Computed values

Sc6CrO12 (R-3); DFT (r2SCAN) (remark: has imaginary modes; without LO-TO splitting); top optical phonon: 735 cm⁻¹
AgHfO(AsO4) (C2/c); DFT (r2SCAN) (remark: has imaginary modes; without LO-TO splitting); top optical phonon: 913 cm⁻¹
HfZrO4 (P4/nbm); DFT (r2SCAN) (remark: has imaginary modes; without LO-TO splitting); top optical phonon: 721 cm⁻¹
Sr3LaMn2Ti2O12 (R-3m); r²SCAN+U (remark: has imaginary modes; without LO-TO splitting); top optical phonon: 833 cm⁻¹
MnSO4 (Pnma); r²SCAN+U (remark: without LO-TO splitting); top optical phonon: 1221 cm⁻¹
BaSr2MoN4 (Pmn21); DFT (r2SCAN) (remark: without LO-TO splitting); top optical phonon: 847 cm⁻¹
CuMg5O6 (C2/m); DFT (r2SCAN) (remark: without LO-TO splitting); top optical phonon: 577 cm⁻¹
Ba2CrO4 (P21/c); r²SCAN+U (remark: without LO-TO splitting); top optical phonon: 772 cm⁻¹
MgZrO3 (R-3); DFT (r2SCAN) (remark: without LO-TO splitting); top optical phonon: 662 cm⁻¹
BaHfV2O8 (P-3m1); DFT (r2SCAN) (remark: without LO-TO splitting); top optical phonon: 989 cm⁻¹
K3Ta3O6(BO3)2 (P-62m); DFT (r2SCAN) (remark: without LO-TO splitting); top optical phonon: 1338 cm⁻¹
BiScS3 (P21/m); r²SCAN+rVV10 (remark: without LO-TO splitting); top optical phonon: 349 cm⁻¹
Cr3IrN (Pm-3m); DFT (r2SCAN) (remark: without LO-TO splitting); top optical phonon: 651 cm⁻¹
YAl3C3 (P63/mmc); DFT (r2SCAN) (remark: without LO-TO splitting); top optical phonon: 854 cm⁻¹
CuInAl4Se8 (C2); DFT (r2SCAN) (remark: without LO-TO splitting); top optical phonon: 401 cm⁻¹
Sr2CuF6 (Pba2); DFT (r2SCAN) (remark: has imaginary modes; without LO-TO splitting); top optical phonon: 541 cm⁻¹
calcium ferrite-type MgAl2O4; DFT (r2SCAN) (remark: without LO-TO splitting); top optical phonon: 862 cm⁻¹ [expt.: MgAl2O4 (cubic spinel, Fd-3m): highest zone-centre phonon = 768 cm⁻¹ (single crystal, confocal Raman)]
BaV2O6 (C2/m); DFT (r2SCAN) (remark: without LO-TO splitting); top optical phonon: 998 cm⁻¹
Ag2AlBO4 (I-4); DFT (r2SCAN) (remark: without LO-TO splitting); top optical phonon: 919 cm⁻¹
Ag2CdSiS4 (I-42m); DFT (r2SCAN) (remark: without LO-TO splitting); top optical phonon: 505 cm⁻¹
ScInCrF6 (C2); r²SCAN+U (remark: without LO-TO splitting); top optical phonon: 495 cm⁻¹
ZrGe2F8 (C2/m); r²SCAN+rVV10 (remark: has imaginary modes; without LO-TO splitting); top optical phonon: 587 cm⁻¹
AgRuF6 (R-3); DFT (r2SCAN) (remark: without LO-TO splitting); top optical phonon: 624 cm⁻¹
YCuZrS4 (Imma); DFT (r2SCAN) (remark: without LO-TO splitting); top optical phonon: 350 cm⁻¹
CaGeSeO6 (P-31c); DFT (r2SCAN) (remark: without LO-TO splitting); top optical phonon: 766 cm⁻¹
Ba3Si6O9N4 (P3); DFT (r2SCAN) (remark: without LO-TO splitting); top optical phonon: 1045 cm⁻¹
Li2CeMgSe4 (P2/m); DFT (r2SCAN) (remark: without LO-TO splitting); top optical phonon: 277 cm⁻¹
Sr3Ca3As4P2 (P-62m); r²SCAN+rVV10 (remark: without LO-TO splitting); top optical phonon: 356 cm⁻¹
CaSn2N2 (R-3m); r²SCAN+rVV10 (remark: without LO-TO splitting); top optical phonon: 561 cm⁻¹
Ni(H2PO4)2·2H2O (P21/c); r²SCAN+U+rVV10 (remark: without LO-TO splitting); top optical phonon: 3385 cm⁻¹
CaTi(PO4)2 (C2/c); DFT (r2SCAN) (remark: without LO-TO splitting); top optical phonon: 1204 cm⁻¹
Cs2RbAs2Cl9 (P-3m1); r²SCAN+rVV10 (remark: without LO-TO splitting); top optical phonon: 318 cm⁻¹